First-principles data

Formula & Space group & Case & Theory & Result & expt. \\
\hline
Ge₂SnF₈ & No. 12 & S substituting for F (site 3 of 3), 1 in 24 & r²SCAN+rVV10 & theoretical widest gap near the Fermi level 0.958 eV; theoretical gap between filled and empty levels 0.810 eV & - \\
elpasolite CrNaK₂F₆ & - & neutral missing K atom, 30-atom cell & RS-DDH & theoretical widest gap near the Fermi level 5.377 eV; theoretical gap between filled and empty levels 0.000 eV; net spin moment of the cell 8 μB; largest spin moment on one atom 2.577 μB & - \\
chalcopyrite copper indium ditelluride & - & - & hybrid DFT (HSE06) & theoretical widest gap near the Fermi level 0.970 eV; theoretical gap between filled and empty levels 0.970 eV & band gap 0.95 eV \\
AgCd2GaS4 & Pmn21 & Bi substituting for S (site 3 of 3), 1 in 16 & HISS & theoretical widest gap near the Fermi level 1.237 eV; theoretical gap between filled and empty levels 1.237 eV; net spin moment of the cell 1 μB & undoped AgCd2GaS4 (orthorhombic, Pmn21): optical gap 2.15 eV (300 K) \\